First-principles data

Compound, Symmetry, Case, measured, Method, Remark, Result
Ba₂O₆PbTi, "Amm2, no. 38", -1.5% [100] uniaxial strain, -, GGA-PBEsol, -, a-axis length 7.996 Å; b 5.952 Å; lattice constant c 6.030 Å; crystal density 7.241 g/cm^3; average nearest-neighbor distance ⟨d_NN⟩ 2.112 Å; shortest bond length from Ti to its first coordination sphere 1.823 Å
HfZrVTe6, P3m1, +1.5% uniaxial strain along [1-100], -, PBE+D3(BJ), -, a-axis length 3.828 Å; lattice constant c 19.21 Å; crystal density 7.471 g/cm^3; average nearest-neighbor distance ⟨d_NN⟩ 2.814 Å; shortest bond length from Hf to its first coordination sphere 2.855 Å; distance from hafnium to the furthest atom in its first coordination sphere 2.867 Å
K2Nb4Cr2O13, C2/m, -, -, PBE+U, -, "a-axis length 16.51 Å; b 3.970 Å; lattice constant c 9.821 Å; ∠(a, c) of the conventional cell 102.2 degrees"
ordered Ge₀.₄₃₇₅Si₀.₅₆₂₅, "Pm, no. 6", +1.2% equibiaxial strain in (010), -, GGA-PBEsol, -, a-axis length 7.931 Å; b 3.901 Å; lattice constant c 11.89 Å; crystal density 3.645 g/cm^3; average nearest-neighbor distance ⟨d_NN⟩ 2.394 Å; shortest bond length from Ge to its first coordination sphere 2.409 Å
AlAs₃In₂, "I4̄m2, no. 119", -1% [110] uniaxial strain, -, r²SCAN, -, a-axis length 4.199 Å; lattice constant c 17.95 Å; crystal density 5.051 g/cm^3; average nearest-neighbor distance ⟨d_NN⟩ 2.554 Å; shortest bond length from Al to its first coordination sphere 2.486 Å; distance from aluminum to the furthest atom in its first coordination sphere 2.486 Å
SnO2, P6222, -, "SnO2 (cassiterite, P42/mnm): density 7 g/cm³ (synthetic)", GGA-PBE, -, a-axis length 6.030 Å; lattice constant c 6.637 Å; crystal density 3.592 g/cm^3; average nearest-neighbor distance ⟨d_NN⟩ 1.949 Å; shortest Sn nearest-neighbor distance 1.949 Å
C₂N₂NbTi₅, "C2, no. 5", +1% equibiaxial strain in (001), -, r²SCAN, -, a-axis length 9.197 Å; b 5.343 Å; lattice constant c 5.752 Å; crystal density 5.351 g/cm^3; average nearest-neighbor distance ⟨d_NN⟩ 2.109 Å; shortest bond length from N to its first coordination sphere 2.097 Å
BaEuO₆Ti₂, "I4̄2m, no. 121", -, -, LDA, -, a-axis length 5.479 Å; lattice constant c 7.815 Å; crystal density 6.809 g/cm^3; average nearest-neighbor distance ⟨d_NN⟩ 2.083 Å
cubic BaO₃Ti, -, +1.5% [111] uniaxial strain, "unstrained BaO3Ti (E2_1 (perovskite type), Pm-3m): a = 3.98 Å (listed as cubic, diffraction); unstrained BaO3Ti (cubic, Pm-3m): density 6.017 g/cm³ (above 393 K)", GGA-PBEsol, -, a-axis length 3.984 Å; crystal density 6.123 g/cm^3; average nearest-neighbor distance ⟨d_NN⟩ 2.154 Å; shortest bond length from O to its first coordination sphere 1.992 Å; distance from oxygen to the furthest atom in its first coordination sphere 1.992 Å; mean lateral strain ε_lat -0.311 %
CrHfN₃Nb, "P3m1, no. 156", -, -, GGA-PBEsol, -, a-axis length 3.092 Å; lattice constant c 7.320 Å; crystal density 10.01 g/cm^3; average nearest-neighbor distance ⟨d_NN⟩ 2.137 Å; shortest bond length from N to its first coordination sphere 2.055 Å; distance from nitrogen to the furthest atom in its first coordination sphere 2.216 Å
HfZr3O8, Amm2, +3% biaxial strain in the (001) plane, -, GGA-PBEsol, -, a-axis length 3.686 Å; b 7.369 Å; lattice constant c 10.22 Å; crystal density 6.940 g/cm^3; average nearest-neighbor distance ⟨d_NN⟩ 2.098 Å; shortest bond length from O to its first coordination sphere 2.088 Å
ordered Ba₀.₅Ca₀.₅Si₂, "C222₁, no. 20", +2.25% equibiaxial strain in (010), -, GGA-PBEsol, -, a-axis length 9.309 Å; b 9.192 Å; lattice constant c 6.670 Å; crystal density 3.372 g/cm^3; average nearest-neighbor distance ⟨d_NN⟩ 2.665 Å; shortest bond length from Ba to its first coordination sphere 3.261 Å
GeSiTaTi, "Pmmm, no. 47", -2% equibiaxial strain in (010), -, GGA-PBE, -, a-axis length 3.539 Å; b 4.728 Å; lattice constant c 7.422 Å; crystal density 8.811 g/cm^3; average nearest-neighbor distance ⟨d_NN⟩ 2.548 Å; shortest bond length from Si to its first coordination sphere 2.534 Å
HfTaNb2C4, C2/m, -2% biaxial strain in the (001) plane, -, GGA-PBEsol, -, a-axis length 10.31 Å; b 3.104 Å; lattice constant c 5.552 Å; crystal density 11.27 g/cm^3; average nearest-neighbor distance ⟨d_NN⟩ 2.197 Å; shortest bond length from Nb to its first coordination sphere 2.187 Å
AlAs₂I₂V, "Cm, no. 8", -, -, PBE+D3(BJ), -, "a-axis length 15.08 Å; b 3.691 Å; lattice constant c 6.028 Å; crystal density 5.126 g/cm^3; average nearest-neighbor distance ⟨d_NN⟩ 2.559 Å; ∠(a, c) of the conventional cell 111.6 degrees"
InSbSe₃, -, freestanding sheet, -, GGA-PBEsol, -, a-axis length 3.988 Å; average nearest-neighbor distance ⟨d_NN⟩ 2.755 Å; thickness excluding van der Waals radii 6.526 Å
CoCs₂Se₂, "Ibam, no. 72", -1.6% equibiaxial strain in (100), -, GGA-PBEsol, not the ground state, a-axis length 7.446 Å; b 13.90 Å; lattice constant c 6.356 Å; crystal density 4.873 g/cm^3; average nearest-neighbor distance ⟨d_NN⟩ 2.833 Å; shortest bond length from Co to its first coordination sphere 2.397 Å
TiMoVN3, Imm2, -, -, r²SCAN, -, a-axis length 2.954 Å; b 4.214 Å; lattice constant c 9.122 Å; crystal density 6.925 g/cm^3; average nearest-neighbor distance ⟨d_NN⟩ 2.067 Å; shortest bond length from Ti to its first coordination sphere 2.060 Å
ordered Hf₀.₅Ti₀.₅O₂, "P2₁2₁2, no. 18", -, Hf0.5Ti0.5O2 (Pbcn): density 7.21 g/cm³, GGA-PBEsol, -, a-axis length 4.693 Å; b 5.062 Å; lattice constant c 5.608 Å; crystal density 7.238 g/cm^3; average nearest-neighbor distance ⟨d_NN⟩ 1.951 Å; shortest bond length from O to its first coordination sphere 1.894 Å
MnP-type AsCo, -, +1.5% equibiaxial strain in (001), "AsCo (orthorhombic MnP-type, Pnma): a = 5.28 Å (300 K, Pnma setting, powder XRD, on the paper's own axes); unstrained AsCo (orthorhombic, Pnma): density 8.22 g/cm³ (298 K)", GGA-PBE, -, a-axis length 5.344 Å; b 3.547 Å; lattice constant c 5.768 Å; crystal density 8.133 g/cm^3; average nearest-neighbor distance ⟨d_NN⟩ 2.317 Å; shortest bond length from As to its first coordination sphere 2.317 Å
HfO₉Pb₃Ti₂, "Cmmm, no. 65", under an applied pressure of 4 GPa, -, LDA, -, a-axis length 5.548 Å; b 16.64 Å; lattice constant c 3.950 Å; crystal density 9.472 g/cm^3; average nearest-neighbor distance ⟨d_NN⟩ 2.067 Å; shortest bond length from Hf to its first coordination sphere 1.975 Å
ordered Ga₀.₅In₀.₅Sb, "P3m1, no. 156", +1% equibiaxial strain in (0001), -, LDA, -, a-axis length 4.454 Å; lattice constant c 7.259 Å; crystal density 5.701 g/cm^3; average nearest-neighbor distance ⟨d_NN⟩ 2.684 Å; shortest bond length from Sb to its first coordination sphere 2.638 Å; distance from antimony to the furthest atom in its first coordination sphere 2.801 Å
CdZn4S3Se2, R3m, -, -, r²SCAN, -, a-axis length 3.948 Å; lattice constant c 48.80 Å; crystal density 4.750 g/cm^3; average nearest-neighbor distance ⟨d_NN⟩ 2.383 Å
CaO₆PbZr₂, "Amm2, no. 38", under an applied pressure of 16 GPa, -, GGA-PBEsol, -, a-axis length 4.058 Å; b 7.843 Å; lattice constant c 7.831 Å; crystal density 7.005 g/cm^3; average nearest-neighbor distance ⟨d_NN⟩ 2.110 Å; shortest bond length from Zr to its first coordination sphere 2.010 Å
ordered LiTa₀.₅Nb₀.₅O₃, "P4/m, no. 83", under an applied pressure of 1.5 GPa, -, GGA-PBE, -, a-axis length 5.398 Å; lattice constant c 3.931 Å; crystal density 5.562 g/cm^3; average nearest-neighbor distance ⟨d_NN⟩ 2.058 Å; shortest bond length from Li to its first coordination sphere 2.384 Å; distance from lithium to the furthest atom in its first coordination sphere 2.384 Å
Nb2AsP, Imm2, -1% biaxial strain in the (100) plane, -, GGA-PBEsol, -, a-axis length 3.384 Å; b 3.369 Å; lattice constant c 11.33 Å; crystal density 7.501 g/cm^3; average nearest-neighbor distance ⟨d_NN⟩ 2.535 Å; shortest bond length from As to its first coordination sphere 2.579 Å
N₅Nb₂Ta₂Ti, "C2/m, no. 12", -1% equibiaxial strain in (001), -, GGA-PBE, -, a-axis length 9.774 Å; b 4.309 Å; lattice constant c 6.916 Å; crystal density 10.54 g/cm^3; average nearest-neighbor distance ⟨d_NN⟩ 2.135 Å; shortest bond length from N to its first coordination sphere 2.102 Å
TiGaAl, I41md, -, -, GGA-PBEsol, -, a-axis length 3.897 Å; lattice constant c 24.12 Å; crystal density 5.244 g/cm^3; average nearest-neighbor distance ⟨d_NN⟩ 2.674 Å; shortest bond length from Ti to its first coordination sphere 2.675 Å; distance from titanium to the furthest atom in its first coordination sphere 3.020 Å
ordered Sn₀.₈Ge₀.₂SSe, "P3m1, no. 156", -3% equibiaxial strain in (0001), -, PBE+D3(BJ), -, a-axis length 3.594 Å; lattice constant c 30.17 Å; crystal density 5.426 g/cm^3; average nearest-neighbor distance ⟨d_NN⟩ 2.585 Å; shortest bond length from S to its first coordination sphere 2.478 Å; distance from sulfur to the furthest atom in its first coordination sphere 2.568 Å
CSn, "R3m, no. 160", -1.5% equibiaxial strain in (0001), -, GGA-PBE, -, a-axis length 3.541 Å; lattice constant c 44.30 Å; crystal density 6.770 g/cm^3; average nearest-neighbor distance ⟨d_NN⟩ 2.179 Å; shortest bond length from C to its first coordination sphere 2.178 Å; distance from carbon to the furthest atom in its first coordination sphere 2.202 Å
Ag, Fm-3m, at 7.5 GPa, "Ag (Fm-3m) at ambient pressure: a = 4.085 Å; Ag (cubic close-packed, Fm-3m) at ambient pressure: density 10.5 g/cm³", GGA-PBE, -, a-axis length 4.053 Å; crystal density 10.76 g/cm^3; average nearest-neighbor distance ⟨d_NN⟩ 2.866 Å; shortest bond length from Ag to its first coordination sphere 2.866 Å; distance from silver to the furthest atom in its first coordination sphere 2.866 Å; volumetric strain -6.639 %
HfO₈Ti₂V, "Pmmm, no. 47", -1% [001] uniaxial strain, -, GGA-PBEsol, -, a-axis length 3.023 Å; b 6.522 Å; lattice constant c 6.479 Å; crystal density 5.890 g/cm^3; average nearest-neighbor distance ⟨d_NN⟩ 1.949 Å; shortest bond length from O to its first coordination sphere 1.919 Å